Computed values

tetragonal Ba₄Bi₃KO [I4/mcm, #140]; r2SCAN+rVV10; calculated direct band gap 1.13 eV
monoclinic Cl₇GaNRe [Cm, #8]; HSE; calculated direct band gap 1.73 eV
rhombohedral KO₃Pb₂Rb [R32, #155]; HSE; calculated direct band gap 2.60 eV
Rb4Hg3Sn3F18 [P-3]; r2SCAN+rVV10; calculated direct band gap 2.62 eV
cubic BeF₆Na₂Zn [Fm3̄m, #225]; r2SCAN+U; calculated direct band gap 6.15 eV
trigonal BaCd₂P₂ [P3̄m1, #164]; HSE; calculated direct band gap 1.54 eV; vs measured: band gap = 1.46 eV (powder, photoluminescence)
orthorhombic I₃Sc₂Se₃Y [Pmmn, #59]; r2SCAN+rVV10; calculated direct band gap 2.03 eV
orthorhombic AsHg₂I [Pmma, #51]; HSE; calculated direct band gap 1.01 eV
trigonal Ca₂F₆Mg [P312, #149]; HSE; calculated direct band gap 9.12 eV
tetragonal H₅PdRb₃ [P4/mbm, #127]; HSE; calculated direct band gap 3.81 eV
2H-cadmium diiodide; r2SCAN+D4; calculated direct band gap 3.12 eV; vs measured: CdI2 (P63mc): smallest direct gap = 3.8 eV (at an unstated temperature, by optical reflectivity, on a single crystal)
orthorhombic As₂Ga₂Si [Imm2, #44]; HSE; calculated direct band gap 1.66 eV
monoclinic niobium dioxide bromide (NbO₂Br) [P2₁/m, #11]; HSE; calculated direct band gap 2.82 eV
rhombohedral zirconium nitride iodide (ZrNI) [R3̄m, #166]; HSE; calculated direct band gap 2.74 eV
beta-Si3N4 [P63/m]; HSE; calculated direct band gap 6.00 eV; vs measured: Si3N4 (c (cubic), Fd-3m): band gap = 4.8 eV
trigonal H₂LiN₂W [P3m1, #156]; vdW-DF3-opt2; calculated direct band gap 1.11 eV
monoclinic BiO₂Tl [C2/c, #15]; HSE; calculated direct band gap 3.14 eV
rhombohedral F₃Sn [R3̄, #148]; HSE; calculated direct band gap 4.71 eV
ScO(OH)·H2O [P21]; r2SCAN+D4; calculated direct band gap 5.07 eV
triclinic F₇PSr [P1̄, #2]; HSE; calculated direct band gap 9.16 eV
tetragonal BF₆Na₃ [I4̄, #82]; HSE; calculated direct band gap 8.16 eV
CaNbO3(OH) [P21]; HSE; calculated direct band gap 4.57 eV
MgSc2S4 [Fd-3m]; HSE; calculated direct band gap 2.63 eV; vs measured: band gap = 3.0 eV (powder, 300 K, optical)
tetragonal CsGa₂SbSe₂ [P4̄m2, #115]; HSE; calculated direct band gap 0.88 eV
orthorhombic Rb₂SnZn [Cmcm, #63]; HSE; calculated direct band gap 0.95 eV; density 3.65 g/cc; energy relative to the most stable decomposition products -18 meV atom⁻¹
tetragonal PtS₂Zn [P4₂/mmc, #131]; HSE; calculated direct band gap 2.60 eV; calculated Eg (with SOC) 1.80 eV
tetragonal Ag₂CuTaTe₄ [P4̄2m, #111]; HSE; calculated direct band gap 2.23 eV
monoclinic Ge₃I₅TeTl [P2₁/m, #11]; HSE; calculated direct band gap 2.12 eV
Sr3Pb4Te7 [R3]; HSE; calculated direct band gap 2.21 eV
InSeCl [Cm]; HSE06+D3; calculated direct band gap 2.98 eV; density 5.06 g/cc; energy relative to the most stable decomposition products 12 meV atom⁻¹; vs measured: InSeCl (CdCl2 type, R-3m): density = 4.52 g/cm³ (experimental density, not X-ray)
monoclinic N₂S₃Sc₄ [C2/m, #12]; HSE; calculated direct band gap 2.40 eV
ErNbO4 [I41/a]; HSE (remark: 4f levels left out); calculated direct band gap 5.70 eV